Q: What does r²SCAN give for ordered Ga0.75Al0.25As in P3m1, #156?
A: The volume is 22.9 Å^3/atom.

Task: estimate the PBEsol result for TaCoW2 in F-43m (+1% biaxial strain in the (001) plane) (remark: not the ground state).
Answer: volume 15.1 Å^3/atom

Q: What does PBE+SOC give for rock-salt GeS in Fm-3m (at 2 GPa)?
A: The volume is 19.5 Å^3/atom.
In experiments on GeS (Pnma) at ambient pressure, the volume is 20.54 Å³/atom (diffraction).

Task: estimate the PBEsol result for In3Cu5O4 in C2/m.
Answer: ΔEf -0.38 eV per atom

Task: estimate the LDA result for ordered BaHf0.5Zr0.5O3 in Fm-3m, #225 (under 3 GPa pressure).
Answer: volume 13.9 Å^3/atom

Q: What does rev-vdW-DF2 give for ordered W0.5Mo0.5S2 in P-6m2, #187 (uniaxial strain ε = +1% along [11-20])?
A: The lattice parameter along the a axis is 3.171 Å, the c is 12.34 Å, the mass per unit volume is 6.267 g/cm³, the avg. NN distance rNN is 2.410 Å, the minimum distance from S to its nearest neighbors is 2.407 Å and the first-shell S bond distance (max.) is 2.421 Å.

Task: estimate the EAM (force field) result for Fe5Co6Pt intermetallic in Pmmm, #47 (under +5.4% shear between [100] and [001]).
Answer: strain energy 13.55 meV per atom and tangential stress 7.064 GPa

Task: estimate the PBE result for CoAg3 intermetallic in P-6m2, #187 ((0001)-plane biaxial strain: +2%).
Answer: electronic density of states near the Fermi level (within about 0.2 eV) 0.748 states/eV per atom, Fermi velocity averaged over the Fermi surface 4.325 10⁵ m/s, DOS spin polarization near EF -58.94 %, maximum spin magnetic moment on a single atom 1.873 μ_B and average in-plane stress (tensile positive) 3.388 GPa

Q: What does PET-MAD-S 1.6 (machine-learned potential) give for Sn7Si5 in C2?
A: The min. optical phonon freq. at Γ (imag. as negative) is 51.53 1/cm.

Q: What does PBE give for hafnium lead oxide (HfPbO4) in Cmmm, #65 (remark: without LO-TO splitting)?
A: The ω_max(Γ) is 680 1/cm.

Q: What does SevenNet-l3i5 (machine-learned potential) give for InGaScAlS6 in R3 (remark: without LO-TO splitting)?
A: The ω_max(Γ) is 346 1/cm.

Q: What does PW91 give for ordered Sr0.5Ca0.5ZrO3 in P4/mmm, #123 (remark: doubtful: it includes the strain energy of another functional's geometry)?
A: The ΔEf is -3.34 eV per atom.

Q: What does PET-OMat-S (machine-learned potential) give for vanadium niobium oxide (VNbO4) in Cmmm, #65 ((100)-plane biaxial strain: -0.5%)?
A: The volume is 11.5 Å^3/atom.

Q: What does r2SCAN+SOC give for hafnium tungsten vanadium carbide (HfWVC3) in P-3m1, #164 (P-3m1-type order, 33% pairs of dissimilar atoms)?
A: The electronic density of states near the Fermi level (within about 0.4 eV) is 0.445 states/eV per atom.

Q: What does LDA+SOC give for cubic perovskite SrNbO3 ((001)-plane biaxial strain: +0.5%)?
A: The electronic density of states near the Fermi level (within about 0.2 eV) is 0.250 states/eV per atom.

Q: What does PBE give for Ag2FBr in R-3m, #166?
A: The calculated VBM–CBM gap is 0.00 eV.

Q: What does r²SCAN give for NaLaZr2O6 in Cm?
A: The calculated VBM–CBM gap is 3.97 eV.

Task: estimate the PBE0@PBE result for InNbO4 in P-4m2 (at 2 GPa).
Answer: calculated VBM–CBM gap 4.68 eV

Task: estimate the GFN1-xTB (tight binding) result for platinum.
Answer: volume 17.3 Å^3/atom
In the lab, it shows a volume of 15.09 Å³/atom (diffraction).

Task: estimate the r²SCAN result for sodium strontium tantalum oxide (NaSrTa2O6) in Cmmm, #65.
Answer: mass per unit volume 7.456 g/cm³, avg. NN distance rNN 2.134 Å, lattice parameter along the a axis 7.935 Å, lattice constant b 7.952 Å, c 4.013 Å and average nearest-neighbor distance at the 6-coordinate Ta site 2.002 Å

Q: What does CHGNet 0.3.0 (machine-learned potential) give for L12 Pt3In in Pm-3m?
A: The min. optical phonon freq. at Γ (imag. as negative) is 70.63 1/cm.

Q: What does r²SCAN give for Mn4InAlB4 in Cmmm?
A: The ΔEf is -0.22 eV per atom.

Q: What does PBEsol give for silver antimonide (Ag3Sb) in Pmm2, #25 ((001)-plane biaxial strain: -0.5%)?
A: The volume is 18.8 Å^3/atom.
As measured, unstrained Ag3Sb (Pmm2) has a volume of 18.93 Å³/atom (diffraction).

Q: What does PBEsol give for scandium cobalt silicide (ScCo2Si2) in I4/mmm, #139?
A: The mass per unit volume is 5.487 g/cm³, the avg. NN distance rNN is 2.352 Å, the lattice parameter along the a axis is 3.729 Å, the c is 9.534 Å and the average nearest-neighbor distance at the 16-coordinate Sc site is 2.958 Å.